Simulation summary

- gaseous IrOI⁻, doublet, anion of: iodooxoiridium: ωB97X-D3(BJ) (remark: a ground state's spin is unsure) net Hirshfeld charge on the Ir atom -0.24 e, net Hirshfeld charge on the O atom -0.38 e, net Hirshfeld charge on the I atom -0.38 e, spin population (Hirshfeld) of the iridium atom 0.63, spin population (Hirshfeld) of the oxygen atom 0.33, spin population (Hirshfeld) of the iodine atom 0.04
- pristine (0001) facet of α-phase Al2O3, surface Al atom (bonded to 3 O, and to I of the adsorbate; 0.4 Å above the adsorbate-free surface's top heavy atom; one of 3 alike) beside reacted TiI4 (split into I3Ti (on Al and O) and I (on Al)), coverage = 0.73/nm2: r2SCAN ΔSCF on r2SCAN+rVV10 geometries (remark: its lab check passed, but had no case like this; other products may be lower) ΔBE(Al 2p3/2) vs. the substrate peak 0.29 eV, initial-state component of the Al 2p3/2 binding energy shift with respect to the substrate line 0.37 eV, Al 2p3/2 final-state shift vs. the substrate line -0.08 eV
- YNb6Sn6 (P6/mmm): r2SCAN cell parameter a 5.781 angstrom, c 9.602 angstrom [experiment: a = 5.75, c = 9.5 Å (293 K, diffraction)]
- α-cristobalite SiO2(101) with 4.9 Si-CH3 per nm², etch step (*O)3Si(CH3) + H2O(g) → (*O)3Si(OH) + CH4(g) (H2O replacing CH3), 1.63 nm² cell: r2SCAN+rVV10 computed gap between the highest occupied and lowest unoccupied levels of the thin slab before reaction, including surface states 6.68 eV, computed thin-slab bandgap (transition state, surface states included) 6.05 eV, computed band gap Eg of the thin slab after reaction (surface states included, any gas-phase product removed) 6.64 eV
- Al3Zr (I4/mmm, No. 139), Mg_Al defect, Al 4e site, D0_23 structure: PBEsol (remark: not checked against measurements) defect formation energy relative to the lowest-energy Mg site at the Al-rich limit where a native defect becomes spontaneous 1.05 eV, defect formation energy relative to the lowest-energy Mg site at the Zr-rich limit where a native defect becomes spontaneous 0.04 eV, formation energy above that of the most favorable Mg site, for chemical potentials at the middle of their allowed range 0.04 eV
- Cu substituting for Si at the Σ5 (001) twist grain boundary in diamond-cubic Si, charge 0, one solute atom per 1.48 nm²: HSE06 (remark: not checked against measurements) energy change on moving the solute from a substitutional site in bulk Si to the most stable segregation site -1.21 eV
- reaction NiCp2* + H* → Ni(Cp)* + CpH* on Ni-terminated δ-Ni2Si(100) (axes b < a < c): optB88-vdW//rev-vdW-DF2 (remark: the same calculation in rev-vdW-DF2 missed its lab check; the path may rise further; only an estimate, as no saddle converged) reaction barrier referenced to the separately adsorbed reactants 1.17 eV
- gaseous SiHFBr, name: bromofluorosilyl radical: ωB97X-D3(BJ) silicon–hydrogen distance 1.488 angstrom, silicon–fluorine distance 1.601 angstrom, silicon–bromine distance 2.204 angstrom, θ_Br-Si-F 109 deg, θ_Br-Si-H 109 deg, θ_F-Si-H 107 deg
- reaction Al(N(CH3)2)(EtCp)* → Al(N(CH3)2)* + (EtCp)* on Al/Ni-terminated NiAl(110): harmonic transition-state theory on optB88-vdW//rev-vdW-DF2 (remark: the same calculation in rev-vdW-DF2 missed its lab check on barriers; no saddle, as the path falls straight to the products) log10 k_fwd (s⁻¹) at 200 °C 0.3, log10 k_fwd (s⁻¹) at 300 °C 2.6, log10 k_fwd (s⁻¹) at 400 °C 4.2, lg(k_rev/s⁻¹) at 300 °C, site-normalised, unit coverages 9.2
- interstitial H in amorphous In-Zn-O with an In/Zn atomic ratio of 1/1, N = 162 atoms, sample 3, EF − E_CBM = 0, with respect to ½H2: r2SCAN (remark: a learned potential made the glass; not checked against measurements) lowest defect formation energy over all sites, charge state +1 -1.42 eV, energy of formation at the most favourable site (charge -1, only the hydride included at -1) 1.39 eV
- C15 HfMo2: PBEsol (remark: not checked against measurements) square of the Drude plasma energy, (ħω_p)² 26.7 eV²
- single adatom of Cu on W(110) with one quarter of its top-layer sites taken by Ge: transition-state theory on RPBE with r2SCAN+rVV10's prefactor (remark: not checked against measurements; the added element's arrangement is assumed; the prefactor is assumed, and may be tenfold off) exchange frequency per pathway with a surface atom at 25 °C 11000 s⁻¹, exchange frequency per pathway with a surface atom at 100 °C 510000 s⁻¹, exchange frequency per pathway with a surface atom at 250 °C 3.9e+07 s⁻¹, exchange frequency per pathway with a surface atom at 400 °C 4.2e+08 s⁻¹
- amorphous InGaZnO4, O atom (bonded to 1 In and 2 Ga; 2.85 Å from the defect) at an O vacancy (charge 0; the missing O was bonded to 1 In, 2 Ga and 1 Zn; nearest metals In at 1.6 Å, Zn at 2.0 Å, Ga at 2.3 Å, Ga at 2.5 Å and Ga at 2.8 Å): r2SCAN (remark: such values missed their lab check; a learned potential made the glass) ¹⁷O quadrupolar coupling constant C_Q 5.65 MHz, asymmetry parameter η of the electric field gradient tensor 0.11
- amorphous In-Ga-Zn-O (In:Ga:Zn = 4:1:1), O atom (bonded to 2 In and 2 Zn; 2.94 Å from the defect) at an O vacancy holding one H (charge -1; as H on metal; the missing O was bonded to 3 In and 1 Ga; nearest metals In at 1.6 Å, In at 1.7 Å, In at 2.5 Å, In at 3.3 Å and In at 3.4 Å): LAK on r2SCAN geometries (remark: such values missed their lab check; a learned potential made the glass; it may ionize in a larger cell; metals trap two of the electrons, and in HSE06 such forms are almost never as stable as charge +1) ¹⁷O quadrupolar coupling constant C_Q -1.86 MHz
- interstitial O in amorphous In-Zn-O with an In/Zn atomic ratio of 5/1, site hosting a peroxo group at defect charge 0, one O bound to two In (2.13, 2.21 Å) and the other to three In (2.14, 2.33, 2.63 Å): HISS (remark: a learned potential made the glass; not checked against measurements, and a related check on crystals missed; a single hole may be bound too weakly; one site in one model) effective correlation energy U -1.08 eV
- amorphous SiBCN with 8% H (modelled as Si28B24N54C8H10), reaction B-N + H2O → B-OH + H-N of one molecule with one B-N bond, at one 1.49 Å bond picked as typical, with the attacked B bonded to 2 N and 1 C, and the leaving N to 1 B and 2 Si at angles of 104° and 129° to the bond, in the product: r2SCAN+rVV10 (remark: the glass is a bond-switching model) distance of the departing nitrogen atom from the attacked boron atom 2.78 angstrom, separation between the B under attack and the incoming molecule's O 1.38 angstrom, O–H distance (O from the molecule, H the transferred atom) 2.39 angstrom, distance of the transferred hydrogen atom from the leaving nitrogen atom 1.02 angstrom